First-principles data

Task: estimate the SevenNet-l3i5+D3(BJ) (machine-learned potential) result for C2H6Cd [P21/c].
Answer: cell volume per atom 10.8 Å³/atom
In the lab, it shows a volume of 11.16 Å³/atom (150 K, diffraction).

Q: What does GW (G0W0 from HSE06) give for HgI [I4/mmm]?
A: The calculated direct gap Eg,dir is 3.385 eV.

Q: What does DFT-PBEsol give for Ru6Ir [R-3m] (lattice parameters set to IrCo6 values)?
A: The density of states N(E) averaged over approximately EF ± 0.2 eV is 0.766 states/eV per atom.

Q: What does hybrid DFT (HSE06) give for AgPd3Nb2 [P4mm] (lattice parameters set to Hf2Pd3Ag values)?
A: The density of states N(E) averaged over approximately EF ± 0.2 eV is 0.371 states/eV per atom.

Q: What does rVV10+U+SOC give for cubic perovskite NiSmO3 (relaxed from Pm-3m)?
A: The net spin moment is 1.19 μB per atom.

Q: What does DFT (LDA) give for RuNiF6 [P312]?
A: The net spin moment is 0.50 μB per atom.

Q: What does GAM give for GaAlCu2O4 [R-3m]?
A: The electron effective mass m* is 0.48 m0.

Task: estimate the N12 result for CuSr8N4 [R-3m].
Answer: formation enthalpy -0.24 eV per atom

Task: estimate the PET-OMat-S (machine-learned potential) result for Al6NiCo3 [Amm2].
Answer: K0 143 GPa

Q: What does HSE12s give for Cu2MgCaP2 [P-3m1] (remark: doubtful)?
A: The calculated direct gap Eg,dir is 1.558 eV.

Q: What does hybrid DFT (HSE06) give for Al2Rh4FeMg [P4/mmm]?
A: The elastic stiffness c13 is 116.4 GPa, the elastic stiffness c33 is 335.6 GPa, the elastic stiffness c44 is 115.1 GPa, the largest local spin magnetic moment μ_spin is 3.704 μB, the ν (Hill average) is 0.254 and the aggregate compressional wave velocity VP is 6.396 km/s.

Q: What does PET-OMat-S (machine-learned potential) give for Sn4Cu4Pt3NiSc4 [P-43m] ((001) plane strained biaxially by +2%)?
A: The strain energy is 1.960 meV/atom and the average in-plane normal stress (+ tensile, − compressive) is 0.979 GPa.

Task: estimate the DFT-PBEsol result for Ga2ZnY3 [I4/mmm] (I4/mmm-ordered, unlike-pair fraction 67%).
Answer: formation enthalpy -0.57 eV per atom

Q: What does DFT-PBEsol give for CuFeCo10 [Cm]?
A: The cell volume per atom is 10.5 Å³/atom.

Q: What does Stillinger-Weber (force field) give for Zn4Cd3Te7 [Cm]?
A: The Hill shear modulus is 20.23 GPa, the aggregate Young's modulus Y (VRH) is 53.25 GPa, the ν (Hill average) is 0.316, the aggregate compressional wave velocity VP is 3.610 km/s, the polycrystalline shear wave velocity is 1.872 km/s and the θD^el is 199.3 K.

Q: What does AM05 give for Nb2Fe3Sn2 [R3m]?
A: The electron effective mass m* is 0.36 m0.